| formula | space group | system | observed | functional | remark | result |
|---|---|---|---|---|---|---|
| C | Fd-3m | +2% biaxial strain in the (001) plane | unstrained C (Fd-3m): volume = 5.67 Å³/atom (diffraction) | AIREBO (force field) | - | volume per atom 5.8 Å³ per atom |
| Bi2In2Co3 | C2/m, No. 12 | - | - | SevenNet-0 (machine-learned potential) | - | volume per atom 19.2 Å³ per atom |
| NaLiNb2O6 | R3 | - | - | MACE-MPA-0+D3(BJ) (machine-learned potential) | - | volume per atom 11.6 Å³ per atom |
| NiPdGe2 | P21/m, No. 11 | - | - | DFT-PBEsol | - | mean density of states in a window of roughly ±0.2 eV centred on E_F 0.349 states/eV per atom |
| TaZrCa2O6 | P4/mmm, No. 123 | - | - | SevenNet-0 (machine-learned potential) | - | lowest zone-center optical phonon frequency (negative if imaginary) -154.3 cm⁻¹ |
| Hf4ZrC5 | I4/mmm | -1.5% biaxial strain in the (001) plane | - | DFT-PBE | - | volume per atom 12.3 Å³ per atom |
| Ga2AlIn3P6 | P31m, No. 157 | under biaxial strain of +2% in the (0001) plane | - | DFT-PBEsol | - | volume per atom 23.4 Å³ per atom |
| L10 MnIr | P4/mmm, No. 123 | under biaxial strain of -1.2% in the (110) plane | unstrained MnIr (P4/mmm): volume = 13.53 Å³/atom (diffraction) | DFT-PBE | - | volume per atom 13.1 Å³ per atom |
| In2Pt10CS | Pmmm, No. 47 | at 6 GPa | - | DFT-PBE | - | longest In–neighbour distance in the first coordination sphere 2.933 Å; relative volume variation -2.867 % |
| SnTiSr2O6 | P4/mbm, No. 127 | - | - | DFT-PBE | - | lowest zone-center optical phonon frequency (negative if imaginary) -160.0 cm⁻¹; average ε_∞ 5.167; directionally averaged long-wavelength refractive index 2.273 |
| Pd2SbHg | Fm-3m, No. 225 | - | - | SevenNet-l3i5 (machine-learned potential) | - | longitudinal wave speed c_L in a polycrystal 3.292 km s⁻¹; v_t (polycrystal) 0.969 km s⁻¹; elastic-constant Debye temperature T_D 123.3 K |
| ScGa2AlO6 | R3 | -0.75% biaxial strain in the (0001) plane | - | MACE-MPA-0 (machine-learned potential) | - | strain energy 1.531 meV per atom; mean in-plane stress σ_∥ (positive = tensile) -3.267 GPa |
| CaBaSi4 | P2/m, No. 10 | under uniaxial strain of +2% in the [010] direction | - | revTPSS | - | mean density of states in a window of roughly ±0.2 eV centred on E_F 0.209 states/eV per atom |
| Fe3Mo3ZrGe6 | Cmm2, No. 35 | - | - | rev-vdW-DF2 | not the ground state | magnetic moment per atom 0.53 μB/atom |
| GaAlNd2O6 | R-3, No. 148 | under biaxial strain of -1.5% in the (0001) plane | - | DFT-PBEsol | - | magnetic moment per atom 0.60 μB/atom |
| alpha-PdBi2 | - | relaxed from P-1 | - | PBE+D3(BJ) | - | heat of formation -0.25 eV/atom |
| CrVS4 | P-6m2 | -0.75% biaxial strain in the (0001) plane | - | PBE+D3(BJ) | - | mean density of states in a window of roughly ±0.2 eV centred on E_F 0.366 states/eV per atom; spin polarization near the Fermi level -16.63 %; largest local spin magnetic moment μ_spin 0.516 Bohr magnetons; strain energy 1.765 meV per atom; mean in-plane stress σ_∥ (positive = tensile) -1.940 GPa |
| indium monoiodide (InI) | Pm-3m, No. 221 | - | InI (Cmcm): volume = 37.20 Å³/atom (diffraction) | DFT (LDA) | - | volume per atom 32.7 Å³ per atom |
| FeCo | Pm-3m, No. 221 | - | saturation moment per atom = 2.5 μB (ordered CsCl type, 298 K, atomically ordered, approximate value) | DFT-r2SCAN | - | magnetic moment per atom 2.43 μB/atom |
| Zn2GeSiN4 | Pc, No. 7 | under biaxial strain of -1.5% in the (010) plane | - | HSE06@PBE | - | calculated bandgap 4.35 eV |
| Li10Pr2Fe | Fmmm | - | - | DFT-PBE | - | volume per atom 21.1 Å³ per atom |
| BiFeO3 | R3m | - | BiFeO3 (R3c): ordered moment = 3.9 μB (for Fe, give or take 0.2, including the spin that spreads onto neighbouring oxygen, at 5 K, by inelastic neutron scattering, on a single crystal) | DFT-r2SCAN | - | mean density of states in a window of roughly ±0.2 eV centred on E_F 0.354 states/eV per atom; spin polarization near the Fermi level -41.89 %; largest local spin magnetic moment μ_spin 3.803 Bohr magnetons |
| alpha-disodium disulfide | P-62m, No. 189 | under biaxial strain of -2% in the (0001) plane | - | DFT-PBE | - | calculated bandgap 0.82 eV |
| Pt2RbCs3Cl12 | P-4m2, No. 115 | sheared by +6.75% between the [001] and [100] axes | - | DFT-PBEsol | doubtful | effective mass of electrons 0.98 m₀ |
| ZrHfS4 | P-3m1, No. 164 | under uniaxial strain of -1.5% in the [1-100] direction | - | PBE+D3(BJ) | - | hole effective mass (harmonic mean over directions) 0.612 m₀; strain energy 2.300 meV per atom; applied uniaxial stress (σ > 0 for tension) -2.128 GPa |
| TiSnTe4 | - | sheet | - | DFT-PBE | - | mean density of states in a window of roughly ±0.2 eV centred on E_F 0.457 states/eV per atom |
| Pb2CrO4 | I41/acd | - | - | PBE+U | - | volume per atom 14.3 Å³ per atom |
| MnScSr3O6 | C2/c, No. 15 | - | - | PBE+U | - | largest local spin magnetic moment μ_spin 3.800 Bohr magnetons |
| bismuth monophosphide (BiP) | R3m, No. 160 | - | - | rVV10 | without LO-TO splitting | highest phonon wavenumber at q = 0 (without LO–TO splitting) 221 cm⁻¹ |
| Ga5InSbAs5 | P3m1, No. 156 | - | - | PET-OMAD-S (machine-learned potential) | - | bulk modulus K 58 GPa |
| PbCd5S3Se3 | Cm | - | - | DFT-r2SCAN | - | effective mass of electrons 0.22 m₀ |
| AuAlS2 | P63/mmc | - | - | DFT-PBE | - | calculated smallest direct gap 1.866 eV |